Compound & Space group & Case & experiment & Functional & Remark & Result \\
\hline
tetragonal Ti-V-Ir compound Ti$_4$VIr$_3$(100) surface & I4/mmm, no. 139 & 4.3 Å film & - & PBEsol & - & spin polarisation of the electronic states near the Fermi level -3.35 %; largest single-site spin moment (m$_{max}$) 1.933 Bohr magnetons \\
orthorhombic indium gallium arsenide InGa$_2$As$_3$(110) surface & C222$_1$, no. 20 & 5.5 Å film & - & HISS & - & E$_{vac}$ − E$_{CBM}$ 3.3 eV \\
monoclinic Sr-Au-Ga compound Sr$_3$Au$_2$Ga$_4$(010) surface & C2/m, no. 12 & 4.5 Å film & - & r2SCAN & - & average nearest-neighbor distance 2.737 Å; geometric slab thickness excluding atomic radii 2.853 Å; minimum atomic pair distance r$_{min}$ 2.550 Å \\
BaGeAs & - & slab model of the (11$\bar{2}$0) surface, about 9 Å thick, with P for the outermost As & - & PBEsol & - & average nearest-neighbor distance 2.711 Å; thickness between the outermost atoms 6.819 Å; distance from a substituent to the closest unsubstituted atom of the slab 2.371 Å \\
monoclinic Pb$_4$Sn$_4$S$_2$Te$_3$Se$_3$ & P2/m, no. 10 & - & - & PET-MAD-S 1.6 (machine-learned potential) & - & Hill shear modulus 22.85 GPa; VRH-averaged elastic modulus E 58.62 GPa; Γ-point frequency of the computational cell's topmost phonon branch 202.2 1/cm; ν (Hill average) 0.283; longitudinal acoustic velocity (polycrystalline average) 3.304 km s⁻¹; isotropic aggregate V$_S$ 1.819 km s⁻¹ \\
triclinic InGa$_3$PSb$_3$ & P1, no. 1 & Ge$_{Sb}$ (next to 3 Ga and 1 In), 1 in 12 & - & HSE06 & - & computed gap between the highest occupied and lowest unoccupied levels 0.000 eV \\
tetragonal Zr-Co-Pt compound ZrCoPt$_2$ & I4/mmm, no. 139 & - & - & v2-sregTM & - & net spin moment 0.4 Bohr magnetons per atom \\
orthorhombic ruthenium iron silicide RuFeSi(100) surface & Cmcm, no. 63 & 3.8 Å film & - & PBEsol & - & average nearest-neighbor distance 2.326 Å; geometric slab thickness excluding atomic radii 2.787 Å; minimum atomic pair distance r$_{min}$ 2.324 Å \\
Ge2SSe & P21/c & - & Ge2SSe (alloy, Pnma): smallest direct gap 1.38 eV (polarised absorption and photoreflectance) & TASK & - & computed lowest direct bandgap 1.602 eV \\
monoclinic WMo₂ReS₈ & Cm & atomically thin sheet, number of layers: 1 & - & optB88-vdW & doubtful: it includes the strain energy of another functional's geometry & E$_{form}$ -0.8 eV atom⁻¹ \\
CdSnSCl₂ & Cmcm & - & - & r²SCAN+rVV10 & doubtful & electron effective mass m* 0.75 m₀ \\
tetragonal Cd$_4$AsSe$_2$I & I$\bar{4}$2m, no. 121 & V$_{Cd}^{0}$, 32-atom cell, from the pure elements & - & LDA & doubtful: it includes the strain energy of another functional's geometry & E$_f$ 2.8 eV \\
Y10Ga3Sb3 & P-62m & neutral H interstitial, 32-atom cell & - & PBEsol & - & electronic density of states near the Fermi level (within about 0.4 eV) 0.753 states/eV per atom \\
hexagonal MoP (molybdenum monophosphide) & P$\bar{6}$m2, no. 187 & - & - & r²SCAN+SOC & - & electronic density of states near the Fermi level (within about 0.4 eV) 0.381 states/eV per atom \\
monoclinic SrGeN$_2$ & P2$_1$/c, no. 14 & - & - & SCAN+rVV10 & - & computed VBM–CBM gap 3.1 eV \\
La5PdCu2 & Fmmm & neutral La-on-Cu antisite, 32-atom cell & - & HSE06 & - & electronic density of states near the Fermi level (within about 0.4 eV) 0.886 states/eV per atom \\